[r2SCAN+D3(BJ)] CH5NSe2 [Pc, no. 7], under 4 GPa: atomic volume = 12 Å³/atom
[SOGGA] HfZr2CoNi2Al3 [Amm2, no. 38], (001) plane strained biaxially by -2%: atomic volume = 15 Å³/atom
[PET-OMat-S+D3(BJ) (machine-learned potential)] C8H7BrO2 [P-1, no. 2]: atomic volume = 10 Å³/atom [measured: volume = 10.70 Å³/atom (173 K, diffraction)]
[r2SCAN+D3(BJ)] hafnium titanium telluride Hf2TiTe6 [C2/m, no. 12], (100) plane strained biaxially by +2%: atomic volume = 31 Å³/atom
[LDA] GaAl3PSb3 [R3m, no. 160]: atomic volume = 26 Å³/atom
[PBEsol] LaB4C4 [P-6m2, no. 187]: atomic volume = 13 Å³/atom
[r2SCAN] Ba-Ir-Al-Cd compound Ba2Ir2Al7Cd [P2/m, no. 10]: atomic volume = 22 Å³/atom
[HISS] GdSc2ZnN [P4/mmm]: atomic volume = 19 Å³/atom